Compound, Space group, Case, measured, Theory, Remark, Result
MoTa7, Cmmm, -, -, r2SCAN, -, unit cell dimension a 6.582 Å; b-axis length 13.15 Å; unit-cell parameter c 3.273 Å; mass density 15.98 g/cm^3; mean NN distance 2.816 Å
BaO6Ta2, P-31m, -1.5% biaxial strain in the (11-20) plane, "unstrained BaO6Ta2 (hexagonal, P6/mmm): density 7.65 g/cm³ (experimental density)", r2SCAN, -, unit cell dimension a 5.308 Å; unit-cell parameter c 5.596 Å; mass density 7.141 g/cm^3; mean NN distance 2.061 Å; shortest Ta–X distance (X in the first shell) 1.981 Å; longest Ta–X distance (X = first-shell neighbor) 1.994 Å
F8SiSr2, C2/m, +1% uniaxial strain along [001], -, HSE06, -, unit cell dimension a 9.685 Å; b-axis length 7.400 Å; unit-cell parameter c 4.706 Å; mass density 3.717 g/cm^3; mean NN distance 1.939 Å; shortest Si–X distance (X in the first shell) 1.655 Å
Al3AsPSb, Cm, at 1 GPa, -, r2SCAN, -, unit cell dimension a 13.47 Å; b-axis length 4.062 Å; unit-cell parameter c 5.742 Å; mass density 3.605 g/cm^3; mean NN distance 2.429 Å; shortest As–X distance (X in the first shell) 2.451 Å
Al3As2Sb, Pmn21, -, -, r2SCAN, -, unit cell dimension a 4.133 Å; b-axis length 12.44 Å; unit-cell parameter c 5.818 Å; mass density 3.914 g/cm^3; mean NN distance 2.490 Å
Bi2Te5, C2/m, -, -, rVV10, -, unit cell dimension a 14.77 Å; b-axis length 4.394 Å; unit-cell parameter c 9.812 Å; mass density 6.824 g/cm^3; mean NN distance 3.032 Å; β angle of the conventional unit cell 126.2 °
HfNNb2, P4/nmm, -, -, r2SCAN, -, unit cell dimension a 3.276 Å; unit-cell parameter c 11.24 Å; mass density 10.41 g/cm^3; mean NN distance 2.329 Å
Al2BP3, P3m1, at 4.5 GPa, -, r2SCAN, -, unit cell dimension a 3.596 Å; unit-cell parameter c 9.034 Å; mass density 2.588 g/cm^3; mean NN distance 2.146 Å; shortest P–X distance (X in the first shell) 1.955 Å; longest P–X distance (X = first-shell neighbor) 2.335 Å
Se2Sn, I-42d, -4.5% uniaxial strain along [110], "unstrained Se2Sn (trigonal, P-3m1): density 6.01 g/cm³", HSE06, -, unit cell dimension a 6.064 Å; unit-cell parameter c 10.65 Å; mass density 4.694 g/cm^3; mean NN distance 2.540 Å; shortest Se–X distance (X in the first shell) 2.540 Å; longest Se–X distance (X = first-shell neighbor) 2.541 Å
Lu2MgO6Ti, R-3, -, -, r2SCAN, -, unit cell dimension a 5.437 Å; unit-cell parameter c 13.37 Å; mass density 7.538 g/cm^3; mean NN distance 2.008 Å
Bi2BrO4Tm, P4/mmm, +0.75% biaxial strain in the (001) plane, "unstrained Bi2BrO4Tm (P4/mmm): a = 3.853, c = 9.137 Å (powder X-ray diffraction)", PBEsol, -, unit cell dimension a 3.874 Å; unit-cell parameter c 9.046 Å; mass density 8.939 g/cm^3; mean NN distance 2.399 Å; shortest O–X distance (X in the first shell) 2.234 Å; longest O–X distance (X = first-shell neighbor) 2.363 Å
BaO, P6_3/mmc, -, "BaO (cubic, Fm-3m): density 5.992 g/cm³ (single crystal, 298 K)", r2SCAN, -, unit cell dimension a 4.537 Å; unit-cell parameter c 5.574 Å; mass density 5.124 g/cm^3; mean NN distance 2.620 Å; shortest O–X distance (X in the first shell) 2.620 Å; longest O–X distance (X = first-shell neighbor) 2.787 Å
Br6CaPb2, R-3m, -, -, r²SCAN+rVV10, -, unit cell dimension a 4.336 Å; unit-cell parameter c 56.61 Å; mass density 5.048 g/cm^3; mean NN distance 2.995 Å
CdSTe2Zn2, I-4m2, +3% uniaxial strain along [001], -, HSE06, -, unit cell dimension a 4.224 Å; unit-cell parameter c 18.72 Å; mass density 5.274 g/cm^3; mean NN distance 2.574 Å; shortest Cd–X distance (X in the first shell) 2.805 Å; longest Cd–X distance (X = first-shell neighbor) 2.805 Å
Cl4CuSr, I4/mcm, -, -, HSE06, not the ground state, unit cell dimension a 6.924 Å; unit-cell parameter c 12.69 Å; mass density 3.199 g/cm^3; mean NN distance 2.413 Å; average bond length from Cu to its 4 closest atoms 2.291 Å
ordered In0.8Ga0.2P0.4Sb0.6, R3m, -, -, r2SCAN, -, unit cell dimension a 4.391 Å; unit-cell parameter c 53.95 Å; mass density 5.287 g/cm^3; mean NN distance 2.639 Å; shortest P–X distance (X in the first shell) 2.555 Å; longest P–X distance (X = first-shell neighbor) 2.645 Å
Al6As3GaP4, R3m, -1% biaxial strain in the (11-20) plane, -, PBEsol, -, unit cell dimension a 3.903 Å; unit-cell parameter c 66.67 Å; mass density 3.259 g/cm^3; mean NN distance 2.373 Å; shortest Al–X distance (X in the first shell) 2.351 Å; longest Al–X distance (X = first-shell neighbor) 2.438 Å
Pt5W, P-62m, -, -, r2SCAN, -, unit cell dimension a 4.815 Å; unit-cell parameter c 4.561 Å; mass density 21.02 g/cm^3; mean NN distance 2.753 Å; shortest W–X distance (X in the first shell) 2.772 Å; longest W–X distance (X = first-shell neighbor) 2.780 Å
AlAsGa2P2, I-4m2, -0.75% biaxial strain in the (001) plane, -, r2SCAN, -, unit cell dimension a 3.883 Å; unit-cell parameter c 16.67 Å; mass density 4.008 g/cm^3; mean NN distance 2.378 Å; shortest Ga–X distance (X in the first shell) 2.370 Å; longest Ga–X distance (X = first-shell neighbor) 2.425 Å
MnNbTaW, Imm2, -, -, r2SCAN, -, unit cell dimension a 4.450 Å; b-axis length 4.455 Å; unit-cell parameter c 6.295 Å; mass density 13.64 g/cm^3; mean NN distance 2.725 Å; average bond length from W to its 8 closest atoms 2.726 Å
ordered Cs1.5Rb0.5Te, P-4m2, -1.5% biaxial strain in the (001) plane, -, r2SCAN, -, unit cell dimension a 6.179 Å; unit-cell parameter c 8.993 Å; mass density 3.576 g/cm^3; mean NN distance 3.810 Å; shortest Rb–X distance (X in the first shell) 3.789 Å; longest Rb–X distance (X = first-shell neighbor) 3.789 Å
ordered Cd0.5Zn0.5SnAs2, I-4, -, -, r2SCAN, -, unit cell dimension a 5.993 Å; unit-cell parameter c 11.94 Å; mass density 5.539 g/cm^3; mean NN distance 2.537 Å; shortest Sn–X distance (X in the first shell) 2.619 Å; longest Sn–X distance (X = first-shell neighbor) 2.634 Å
1T-S2Zr, -, -, "a = 3.661, c = 5.825 Å (CdI2 type), density 3.87 g/cm³ (C6 (CdI2 type), 298 K)", r²SCAN+D3(BJ), -, unit cell dimension a 3.669 Å; unit-cell parameter c 5.839 Å; mass density 3.788 g/cm^3; mean NN distance 2.562 Å; average bond length from Zr to its 6 closest atoms 2.562 Å
Co3ScTi2, P4/mmm, -, -, r2SCAN, -, unit cell dimension a 2.941 Å; unit-cell parameter c 9.445 Å; mass density 6.454 g/cm^3; mean NN distance 2.540 Å; average bond length from Sc to its 14 closest atoms 2.898 Å
NPdTi2, R-3m, -, -, r2SCAN, -, unit cell dimension a 2.957 Å; unit-cell parameter c 20.11 Å; mass density 7.072 g/cm^3; mean NN distance 2.245 Å
ordered Mg0.25Zn0.75Se0.75Te0.25, P3m1, +1% biaxial strain in the (11-20) plane, -, HSE06, -, unit cell dimension a 4.178 Å; unit-cell parameter c 13.74 Å; mass density 4.719 g/cm^3; mean NN distance 2.519 Å; shortest Se–X distance (X in the first shell) 2.483 Å; longest Se–X distance (X = first-shell neighbor) 2.609 Å
hexagonal close-packed Ru, -, -, "a = 2.71, c = 4.28 Å (hexagonal), density 12.4 g/cm³ (hexagonal)", r2SCAN, -, unit cell dimension a 2.701 Å; unit-cell parameter c 4.269 Å; mass density 12.44 g/cm^3; mean NN distance 2.643 Å; shortest Ru–X distance (X in the first shell) 2.643 Å; longest Ru–X distance (X = first-shell neighbor) 2.701 Å
CrHfN3Zr, C2, -, -, r2SCAN, -, unit cell dimension a 5.489 Å; b-axis length 9.415 Å; unit-cell parameter c 3.133 Å; mass density 9.087 g/cm^3; mean NN distance 2.170 Å; average bond length from Cr to its 6 closest atoms 2.199 Å
ordered PbHf0.5Ti0.5O3, Imm2, -, -, PBEsol, -, unit cell dimension a 5.389 Å; b-axis length 5.409 Å; unit-cell parameter c 9.619 Å; mass density 8.726 g/cm^3; mean NN distance 2.052 Å; shortest O–X distance (X in the first shell) 1.861 Å
Ag2F6RbRh, R-3, -, -, r2SCAN, -, unit cell dimension a 6.276 Å; unit-cell parameter c 14.52 Å; mass density 5.213 g/cm^3; mean NN distance 2.133 Å
Mg2HgZnTe4, Pmm2, -, -, r2SCAN, -, unit cell dimension a 4.527 Å; b-axis length 9.070 Å; unit-cell parameter c 6.394 Å; mass density 5.218 g/cm^3; mean NN distance 2.732 Å; shortest Mg–X distance (X in the first shell) 2.780 Å
MgIr2Sn2, P-3m1, -1.5% biaxial strain in the (11-20) plane, -, r2SCAN, -, unit cell dimension a 4.436 Å; unit-cell parameter c 5.352 Å; mass density 11.59 g/cm^3; mean NN distance 2.654 Å; shortest Sn–X distance (X in the first shell) 2.640 Å; longest Sn–X distance (X = first-shell neighbor) 2.733 Å